First-principles data

Calculations on Hf1 S4 Sr2 in Pbam, orthorhombic with PBEsol yield a volume of 24.1 Å³ per atom.

Calculations on zinc telluride with HSE06 yield a volume of 29.0 Å³ per atom. Experiment gives it a volume of 28.22 Å³/atom (diffraction).

With r2SCAN, we obtain for copper aluminum disulfide in P63/mmc, hexagonal a volume of 18.5 Å³ per atom. Experiment gives CuAlS2 (I-42d) a volume of 18.38 Å³/atom (diffraction).

With PET-MAD-S 1.6 (machine-learned potential), we obtain for Hf1 Si2 Ti2 Zr1 in Cm, monoclinic a volume of 17.4 Å³ per atom.

With PBEsol, we obtain for BaHfAu2Ga2 in P-6m2 a volume of 22.2 Å³ per atom.

With HSE06, we obtain for Rb4HIBr2 in P2/m a volume of 42.3 Å³ per atom.

With MS1, we obtain for Hf1 Mo1 Ti1 Zn1 in F-43m, cubic a volume of 16.7 Å³ per atom.

With HSE06, we obtain for C1 N2 Ta2 Ti1 in Ama2, orthorhombic a volume of 11.2 Å³ per atom.

With r2SCAN, we obtain for Sc2InY2N5 in C2/m a volume of 13.0 Å³ per atom.

With PBEsol, we obtain for TaRuCoZn in F-43m a volume of 13.4 Å³ per atom.

Calculations on Ga1 O6 Y3 in Cmc21, orthorhombic with r2SCAN yield a volume of 13.3 Å³ per atom.

With HSE06, we obtain for Ca1 Mg1 S1 Se1 in Amm2, orthorhombic (uniaxial strain ∥ [010]: -2.4%) a volume of 23.6 Å³ per atom.

Calculations on Mg1 P1 Rb1 in P4/nmm, tetragonal with SCAN+rVV10 yield a volume of 26.2 Å³ per atom.

Calculations on Ga1 Mg1 Pd2 in Cmcm, orthorhombic with HSE06 yield a volume of 15.1 Å³ per atom.

With PBEsol, we obtain for HfTiCN in Pmn21 a volume of 11.3 Å³ per atom.

With PET-OMAD-S (machine-learned potential), we obtain for ordered Mg0.5Zn0.5Se in P-4m2, tetragonal ((4+4) SL) a volume of 24.2 Å³ per atom.

Calculations on Pt1 Y2 Zn1 in P4/mmm, tetragonal with HSE06 yield a volume of 22.1 Å³ per atom.

Calculations on Al2 B1 Ga1 N4 in I-4, tetragonal with AM05 yield a volume of 9.4 Å³ per atom.

With LDA, we obtain for Ag4 Mg2 Sr1 in I4/mmm, tetragonal a volume of 19.8 Å³ per atom.

Calculations on As1 Ga1 In4 Sb4 in Imm2, orthorhombic (-2.4% isotropic strain within the (001) plane) with LDA yield a volume of 30.5 Å³ per atom.

With LDA, we obtain for Mo2 S2 Se1 Te1 in P3m1, trigonal a volume of 18.9 Å³ per atom.

Calculations on Al3 As1 P2 in I-4m2, tetragonal (+0.5% isotropic strain within the (110) plane) with GFN1-xTB (tight binding) yield a volume of 21.6 Å³ per atom.

With optB88-vdW, we obtain for Mg3PtGa3Ge2 in P-62m a volume of 18.6 Å³ per atom.

With PBEsol, we obtain for As1 Au1 Ba2 in R3m, rhombohedral a volume of 36.3 Å³ per atom.

Calculations on hexagonal close-packed aluminum with EAM (force field) yield a volume of 17.0 Å³ per atom. When Al (Fm-3m) is measured, the volume is 16.41 Å³/atom (diffraction).

Calculations on Ge2 Si1 Sn3 in P3m1, trigonal with PET-OMat-S (machine-learned potential) yield a volume of 29.3 Å³ per atom.

With r2SCAN, we obtain for Ge1 Mg6 O8 in Fm-3m, cubic (-1.5% isotropic strain within the (001) plane) a volume of 9.6 Å³ per atom.

Calculations on Si4CGe3 in P-4m2 with AM05 yield a volume of 18.2 Å³ per atom.

With PBEsol, we obtain for Mn1 V1 Zr2 in R-3m, rhombohedral a volume of 16.7 Å³ per atom.

With PET-MAD-S 1.6+D3(BJ) (machine-learned potential), we obtain for ordered CrS1.5Se0.5 in P3m1, trigonal (external pressure of 6 GPa) a volume of 15.1 Å³ per atom.

With r2SCAN, we obtain for InB4P5 in Imm2 a volume of 13.9 Å³ per atom.

With TM, we obtain for Al5 Pt4 Rh1 in P4/m, tetragonal a volume of 14.1 Å³ per atom.